Crystal & Space group & observed & Method & Remark & Result \\
\hline
hcp Gd & #194 & bulk modulus 37.9 GPa (α, close-packed hexagonal, 300 K) & HSE06+D3 & - & incompressibility 41 GPa \\
KAg2SbS4 & I-42m & volume 25.01 Å³/atom (diffraction) & BLYP & it relaxed far from the starting structure & V/N 29 Å³ per atom \\
antifluorite Be2B & - & a = 4.67 Å (cubic) & HSE06 & - & a-axis length 4.560 Å \\
SrB4O7 & #31 & volume 8.37 Å³/atom (diffraction) & PBEsol & - & V/N 8 Å³ per atom \\
CaF2-type CoSi2 & - & a = 5.365 Å (fluorite, 298 K) & PBEsol & - & a-axis length 5.312 Å \\
monoclinic Ga2S3 & - & a = 11.117 Å (monoclinic ordered metal-deficient zinc blende, Cc setting, powder XRD, on the paper's own axes) & BEEF-vdW & - & a-axis length 11.473 Å; unit-cell edge length b 6.570 Å; c-axis length 7.168 Å; β angle 121.04 deg \\
karrooite (MgTi2O5) & #63 & formation enthalpy -3.251 eV/atom (298 K, solution calorimetry) & HSE06+D3 & - & formation energy from the elements -3.2 eV atom⁻¹ \\
Fe2MnSi & #225 & saturation moment per atom 0.575 μB (saturation magnetization) & AM05 & in its own antiferromagnetic order & net spin moment 0.0 μB per atom \\
rock-salt RbBr & #225 & static permittivity 4.88 (single crystal, 298 K) & r2SCAN & - & εs 5 \\
Tl & #194 & a = 3.456, c = 5.531 Å (alpha, hcp, 293 K) & r2SCAN+rVV10 & - & a-axis length 3.487 Å; c-axis length 5.513 Å \\
α-CeC2 & - & ordered moment 1.74 μB (tetragonal, for Ce, 4.2 K) & revPBE & - & μ_spin(Ce) 0.00 μ_B \\
zinc-blende ZnS & #216 & C44 46.1 GPa (zincblende, 300 K) & r2SCAN+D4 & - & elastic stiffness c33 109 GPa; elastic stiffness c44 50.5 GPa; elastic stiffness c66 50.5 GPa \\
tetragonal Ni3P & - & volume 10.98 Å³/atom (diffraction) & HSE06 & - & V/N 11 Å³ per atom \\
skutterudite IrAs3 & - & - & optB86b-vdW & - & effective isotropic shear modulus μ 86.5 GPa; aggregate Young's modulus 214 GPa; orientation-averaged Poisson's ratio 0.236; elastic stiffness c11 262 GPa; elastic stiffness c12 71.4 GPa; elastic stiffness c13 71.4 GPa \\
layered LiVO2 & R-3m & - & r2SCAN0 & - & computed electronic band gap 3.7 eV \\
LiGdF4 & I41/a & - & revPBE+D3 & - & effective isotropic shear modulus μ 29.9 GPa; aggregate Young's modulus 79.2 GPa; orientation-averaged Poisson's ratio 0.326; elastic stiffness c11 110 GPa; elastic stiffness c12 50.6 GPa; elastic stiffness c13 56.5 GPa \\
Mn2Mo3O8 & P63mc & a = 5.797 Å (Zn2Mo3O8 type, hexagonal) & LAK & - & a-axis length 5.845 Å; c-axis length 10.301 Å \\
Li2In2SiSe6 & Cc & - & PBE0 & - & formation energy from the elements -0.9 eV atom⁻¹ \\
SnP2S6 & #146 & - & rev-vdW-DF2 & - & computed direct band gap 1.27 eV \\
honeycomb Na2IrO3 & - & - & r2SCAN+D3 & without LO-TO splitting & top zone-centre optical mode 580 cm⁻¹ \\
AgAsSe2 & #166 & volume 22.54 Å³/atom (diffraction) & B3LYP & - & V/N 23 Å³ per atom \\
calcite CaCO3 & - & bulk modulus 76.8 GPa (calcite, isotropic polycrystalline average) & HSE06, Reuss's bound, as under hydrostatic pressure & - & incompressibility 75 GPa \\
Gd(NO3)(OH)2 & #4 & volume 10.11 Å³/atom (296 K, diffraction) & BLYP & - & V/N 11 Å³ per atom \\
double perovskite Ca3WO6 & - & formation enthalpy -2933 kJ/mol (298 K) & B3LYP & - & formation energy from the elements -3.1 eV atom⁻¹ \\